Simulation summary

trigonal SrMg2PAs (P3m1) by PBEsol on HSE06 bands + SOC => electron mobility at 300 K (mean over directions) 81.82 cm²/(V s), electron mobility at 300 K (in the basal plane) 108.8 cm²/(V s), electron mobility at 300 K (along c) 27.81 cm²/(V s), hole mobility at 300 K (mean over directions) 65.46 cm²/(V s), hole mobility at 300 K (in the basal plane) 77.33 cm²/(V s), hole mobility at 300 K (along c) 41.71 cm²/(V s)
monoclinic AlB3N4 (Cm) by PBEsol on HSE06 bands + SOC (remark: doubtful) => electron mobility at 300 K (mean over directions) 55.80 cm²/(V s), electron mobility at 300 K (across the stress, on average) 51.41 cm²/(V s)
GaAlN2 (Pmn21), -3% biaxial strain in the (001) plane by PBEsol on HSE06 bands + SOC => electron mobility at 300 K (mean over directions) 821.9 cm²/(V s), electron mobility at 300 K (in the strained plane, on average) 830.4 cm²/(V s), electron mobility at 300 K (normal to the strained plane) 804.7 cm²/(V s), hole mobility at 300 K (mean over directions) 77.89 cm²/(V s), hole mobility at 300 K (in the strained plane, on average) 97.83 cm²/(V s), hole mobility at 300 K (normal to the strained plane) 37.99 cm²/(V s); vs experiment: Al0.5Ga0.5N (alloy, P63mc): electron mobility = 33.6 cm²/(V s) (film, doped, 1.4e+18 carriers per cm³, 295 K, Hall mobility, van der Pauw Hall effect); Al0.5Ga0.5N (alloy, wurtzite, P63mc): hole mobility = 2.7 cm²/(V s) (film, 2.2e+17 carriers per cm³, p-type, Mg-doped, on AlN/sapphire template)
trigonal AlB2N3 (P3m1), +1% axial strain in the [11-20] direction by PBEsol on HSE06 bands + SOC => electron mobility at 300 K (mean over directions) 349.3 cm²/(V s), electron mobility at 300 K (along the stress) 320.0 cm²/(V s), electron mobility at 300 K (across the stress, on average) 364.0 cm²/(V s), hole mobility at 300 K (mean over directions) 42.93 cm²/(V s), hole mobility at 300 K (along the stress) 39.78 cm²/(V s), hole mobility at 300 K (across the stress, on average) 44.51 cm²/(V s)
rock-salt MgO by PBEsol on HSE06 bands + SOC => electron mobility at 300 K (mean over directions) 317.2 cm²/(V s), electron mobility at 300 K (in the strained plane, on average) 317.2 cm²/(V s), electron mobility at 300 K (normal to the strained plane) 317.2 cm²/(V s); vs experiment: electron mobility = 10 cm²/(V s)
SiGe (P-4m2), +1% uniaxial strain along [100] by PBEsol on HSE06 bands + SOC (remark: doubtful) => electron mobility at 300 K (mean over directions) 1154 cm²/(V s), electron mobility at 300 K (along the stress) 1814 cm²/(V s), electron mobility at 300 K (across the stress, on average) 824.0 cm²/(V s), hole mobility at 300 K (mean over directions) 1828 cm²/(V s), hole mobility at 300 K (along the stress) 732.5 cm²/(V s), hole mobility at 300 K (across the stress, on average) 2376 cm²/(V s)
trigonal MgCdSnS3 (P3m1) by PBEsol on HSE06 bands + SOC => electron mobility at 300 K (mean over directions) 133.3 cm²/(V s), electron mobility at 300 K (in the basal plane) 118.9 cm²/(V s), electron mobility at 300 K (along c) 162.3 cm²/(V s), hole mobility at 300 K (mean over directions) 29.20 cm²/(V s), hole mobility at 300 K (in the basal plane) 17.35 cm²/(V s), hole mobility at 300 K (along c) 52.89 cm²/(V s)
2H-SiC (P63mc), shear strain of +3.6% between the [11-20] and [1-100] directions by PBEsol on HSE06 bands + SOC => electron mobility at 300 K (mean over directions) 1699 cm²/(V s), hole mobility at 300 K (mean over directions) 362.5 cm²/(V s); vs experiment: unstrained SiC (4H): electron mobility = 1000 cm²/(V s) (bulk mobility, upper value); unstrained SiC (6H, P63mc): hole mobility = 40 cm²/(V s) (300 K, drift mobility)
In2AlAs3 (P3m1) by PBEsol on HSE06 bands + SOC => electron mobility at 300 K (mean over directions) 6566 cm²/(V s), electron mobility at 300 K (in the basal plane) 6717 cm²/(V s), electron mobility at 300 K (along c) 6263 cm²/(V s), hole mobility at 300 K (mean over directions) 400.0 cm²/(V s), hole mobility at 300 K (in the basal plane) 541.5 cm²/(V s), hole mobility at 300 K (along c) 116.9 cm²/(V s)
tetragonal ordered Sn0.25Si0.75 (P-4m2), +3% axial strain in the [100] direction by PBEsol on HSE06 bands + SOC (remark: doubtful) => electron mobility at 300 K (mean over directions) 234.4 cm²/(V s), electron mobility at 300 K (along the stress) 541.6 cm²/(V s), electron mobility at 300 K (across the stress, on average) 80.79 cm²/(V s), hole mobility at 300 K (mean over directions) 2076 cm²/(V s), hole mobility at 300 K (along the stress) 349.4 cm²/(V s), hole mobility at 300 K (across the stress, on average) 2940 cm²/(V s)
zinc-blende GaAs by PBEsol on HSE06 bands + SOC => electron mobility at 300 K (mean over directions) 9313 cm²/(V s), electron mobility at 300 K (in the strained plane, on average) 9313 cm²/(V s), electron mobility at 300 K (normal to the strained plane) 9313 cm²/(V s), hole mobility at 300 K (mean over directions) 412.3 cm²/(V s), hole mobility at 300 K (in the strained plane, on average) 412.3 cm²/(V s), hole mobility at 300 K (normal to the strained plane) 412.3 cm²/(V s); vs experiment: electron mobility = 8500 cm²/(V s) (300 K, handbook's upper value for pure samples), hole mobility = 400 cm²/(V s) (low field)
cubic InN, +1.2% axial strain in the [111] direction by PBEsol on HSE06 bands + SOC => electron mobility at 300 K (mean over directions) 12130 cm²/(V s), electron mobility at 300 K (along the stress) 11590 cm²/(V s), electron mobility at 300 K (across the stress, on average) 12400 cm²/(V s); vs experiment: unstrained InN (zincblende, F-43m): electron mobility = 220 cm²/(V s) (300 K)
trigonal ordered AlP0.5As0.5 (P3m1), +1.5% axial strain in the [0001] direction by PBEsol on HSE06 bands + SOC => electron mobility at 300 K (mean over directions) 331.2 cm²/(V s), electron mobility at 300 K (along the stress) 441.6 cm²/(V s), electron mobility at 300 K (across the stress, on average) 276.1 cm²/(V s), hole mobility at 300 K (mean over directions) 264.7 cm²/(V s), hole mobility at 300 K (along the stress) 88.41 cm²/(V s), hole mobility at 300 K (across the stress, on average) 352.8 cm²/(V s)
SnGeSi4 (I-4m2), -2.25% biaxial strain in the (001) plane by PBEsol on HSE06 bands + SOC (remark: doubtful) => electron mobility at 300 K (mean over directions) 1267 cm²/(V s), electron mobility at 300 K (in the strained plane, on average) 1060 cm²/(V s), electron mobility at 300 K (normal to the strained plane) 1680 cm²/(V s), hole mobility at 300 K (mean over directions) 6916 cm²/(V s), hole mobility at 300 K (in the strained plane, on average) 7048 cm²/(V s), hole mobility at 300 K (normal to the strained plane) 6653 cm²/(V s)
SnS (Cmc21), at 1 GPa by PBEsol on HSE06 bands + SOC => electron mobility at 300 K (mean over directions) 176.6 cm²/(V s), hole mobility at 300 K (mean over directions) 212.2 cm²/(V s); vs experiment: SnS (Pnma): electron mobility = 92 cm²/(V s) (single crystal, 1.7e+18 carriers per cm³, 298 K, n-type, S-deficient SnS1-x (Sn:S about 1:0.96)); SnS (Pnma) at ambient pressure: hole mobility = 90 cm²/(V s) (295 K)
trigonal ordered In0.5Al0.5N (P3m1), (11-20) biaxial strain, ε = -0.5% by PBEsol on HSE06 bands + SOC => electron mobility at 300 K (mean over directions) 958.0 cm²/(V s), electron mobility at 300 K (in the strained plane, on average) 955.2 cm²/(V s), electron mobility at 300 K (normal to the strained plane) 963.6 cm²/(V s), hole mobility at 300 K (mean over directions) 43.60 cm²/(V s), hole mobility at 300 K (in the strained plane, on average) 45.33 cm²/(V s), hole mobility at 300 K (normal to the strained plane) 40.15 cm²/(V s)
orthorhombic Ga2S3 (Imm2), (001) biaxial strain, ε = +1% by PBEsol on HSE06 bands + SOC => electron mobility at 300 K (mean over directions) 218.3 cm²/(V s), electron mobility at 300 K (in the strained plane, on average) 214.3 cm²/(V s), electron mobility at 300 K (normal to the strained plane) 226.4 cm²/(V s), hole mobility at 300 K (mean over directions) 11.64 cm²/(V s), hole mobility at 300 K (in the strained plane, on average) 14.21 cm²/(V s), hole mobility at 300 K (normal to the strained plane) 6.495 cm²/(V s); vs experiment: unstrained Ga2S3 (β, hexagonal, P63mc): electron mobility = 28 cm²/(V s)
trigonal GaAl2N3 (P-3m1), -1% axial strain in the [11-20] direction by PBEsol on HSE06 bands + SOC => electron mobility at 300 K (mean over directions) 520.2 cm²/(V s), electron mobility at 300 K (along the stress) 482.7 cm²/(V s), electron mobility at 300 K (across the stress, on average) 539.0 cm²/(V s)
zinc-blende BeS (F-43m), (111) biaxial strain, ε = +2% by PBEsol on HSE06 bands + SOC => electron mobility at 300 K (mean over directions) 402.2 cm²/(V s), electron mobility at 300 K (in the strained plane, on average) 405.4 cm²/(V s), electron mobility at 300 K (normal to the strained plane) 396.0 cm²/(V s), hole mobility at 300 K (mean over directions) 182.9 cm²/(V s), hole mobility at 300 K (in the strained plane, on average) 84.25 cm²/(V s), hole mobility at 300 K (normal to the strained plane) 380.3 cm²/(V s)
monoclinic Sc2InAlN4 (P2/m) by PBEsol on HSE06 bands + SOC => electron mobility at 300 K (mean over directions) 154.6 cm²/(V s), electron mobility at 300 K (along the stress) 105.4 cm²/(V s), electron mobility at 300 K (across the stress, on average) 179.2 cm²/(V s)
IrGaS (Pmn21) by PBEsol on HSE06 bands + SOC => electron mobility at 300 K (mean over directions) 95.60 cm²/(V s), hole mobility at 300 K (mean over directions) 242.6 cm²/(V s)
wurtzite ZnO, shear strain of +1.8% between the [1-100] and [11-20] directions by PBEsol on HSE06 bands + SOC => electron mobility at 300 K (mean over directions) 340.3 cm²/(V s); vs experiment: unstrained ZnO (wurtzite, P63mc): electron mobility = 200 cm²/(V s) (bulk)
tetragonal AlBP2 (P-4m2), at 12 GPa by PBEsol on HSE06 bands + SOC (remark: doubtful) => electron mobility at 300 K (mean over directions) 317.1 cm²/(V s), electron mobility at 300 K (in the basal plane) 282.4 cm²/(V s), electron mobility at 300 K (along c) 386.4 cm²/(V s), hole mobility at 300 K (along c) 533.9 cm²/(V s)
cubic Sr2Ge (Fm-3m), -1% axial strain in the [111] direction by PBEsol on HSE06 bands + SOC => electron mobility at 300 K (mean over directions) 56.40 cm²/(V s), electron mobility at 300 K (along the stress) 56.13 cm²/(V s), electron mobility at 300 K (across the stress, on average) 56.53 cm²/(V s), hole mobility at 300 K (mean over directions) 13.52 cm²/(V s), hole mobility at 300 K (along the stress) 18.63 cm²/(V s), hole mobility at 300 K (across the stress, on average) 10.96 cm²/(V s)
orthorhombic B3NP2 (Imm2), +3% axial strain in the [010] direction by PBEsol on HSE06 bands + SOC => electron mobility at 300 K (mean over directions) 262.0 cm²/(V s), electron mobility at 300 K (along the stress) 594.9 cm²/(V s), electron mobility at 300 K (across the stress, on average) 95.57 cm²/(V s), hole mobility at 300 K (mean over directions) 669.0 cm²/(V s), hole mobility at 300 K (along the stress) 258.1 cm²/(V s), hole mobility at 300 K (across the stress, on average) 874.5 cm²/(V s)
wurtzite ZnS, -1.2% axial strain in the [11-20] direction by PBEsol on HSE06 bands + SOC => electron mobility at 300 K (mean over directions) 441.1 cm²/(V s), electron mobility at 300 K (along the stress) 422.8 cm²/(V s), electron mobility at 300 K (across the stress, on average) 450.2 cm²/(V s), hole mobility at 300 K (mean over directions) 50.96 cm²/(V s), hole mobility at 300 K (along the stress) 91.61 cm²/(V s), hole mobility at 300 K (across the stress, on average) 30.64 cm²/(V s); vs experiment: unstrained ZnS (phase not stated): electron mobility = 165 cm²/(V s) (300 K, drift mobility); unstrained ZnS (β, zincblende, F-43m): hole mobility = 10 cm²/(V s)
tetragonal AgAlSe2 (P-4m2) by PBEsol on HSE06 bands + SOC => electron mobility at 300 K (mean over directions) 618.8 cm²/(V s), electron mobility at 300 K (in the basal plane) 619.1 cm²/(V s), electron mobility at 300 K (along c) 618.3 cm²/(V s), electron mobility at 300 K (in the strained plane, on average) 619.1 cm²/(V s), electron mobility at 300 K (normal to the strained plane) 618.3 cm²/(V s), hole mobility at 300 K (mean over directions) 42.17 cm²/(V s)
tetragonal ordered In0.25Ga0.75N (P-4m2), +0.75% axial strain in the [100] direction by PBEsol on HSE06 bands + SOC => electron mobility at 300 K (mean over directions) 1888 cm²/(V s), electron mobility at 300 K (along the stress) 1891 cm²/(V s), electron mobility at 300 K (across the stress, on average) 1886 cm²/(V s), hole mobility at 300 K (mean over directions) 75.59 cm²/(V s), hole mobility at 300 K (along the stress) 35.29 cm²/(V s), hole mobility at 300 K (across the stress, on average) 95.74 cm²/(V s)
tetragonal ScGaAlN3 (I4mm), at 8 GPa by PBEsol on HSE06 bands + SOC => electron mobility at 300 K (mean over directions) 298.0 cm²/(V s), electron mobility at 300 K (in the basal plane) 446.1 cm²/(V s), electron mobility at 300 K (along c) 1.951 cm²/(V s), hole mobility at 300 K (mean over directions) 215.4 cm²/(V s), hole mobility at 300 K (in the basal plane) 271.8 cm²/(V s), hole mobility at 300 K (along c) 102.7 cm²/(V s)
chalcopyrite AgAlS2 (I-42d), +1.2% biaxial strain in the (110) plane by PBEsol on HSE06 bands + SOC => electron mobility at 300 K (mean over directions) 316.0 cm²/(V s), electron mobility at 300 K (in the strained plane, on average) 317.8 cm²/(V s), electron mobility at 300 K (normal to the strained plane) 312.5 cm²/(V s)
LiZnP (F-43m), -3% biaxial strain in the (111) plane by PBEsol on HSE06 bands + SOC => electron mobility at 300 K (mean over directions) 274.2 cm²/(V s), electron mobility at 300 K (in the strained plane, on average) 275.7 cm²/(V s), electron mobility at 300 K (normal to the strained plane) 271.2 cm²/(V s), hole mobility at 300 K (mean over directions) 199.7 cm²/(V s), hole mobility at 300 K (in the strained plane, on average) 256.5 cm²/(V s), hole mobility at 300 K (normal to the strained plane) 86.15 cm²/(V s); vs experiment: unstrained LiZnP (F-43m): electron mobility = 5.7 cm²/(V s), hole mobility = 25 cm²/(V s)
InAl2P2As (I-4m2), -3% biaxial strain in the (110) plane by PBEsol on HSE06 bands + SOC => electron mobility at 300 K (mean over directions) 452.5 cm²/(V s), electron mobility at 300 K (in the strained plane, on average) 392.1 cm²/(V s), electron mobility at 300 K (normal to the strained plane) 573.2 cm²/(V s), hole mobility at 300 K (mean over directions) 404.8 cm²/(V s), hole mobility at 300 K (in the strained plane, on average) 452.2 cm²/(V s), hole mobility at 300 K (normal to the strained plane) 309.8 cm²/(V s)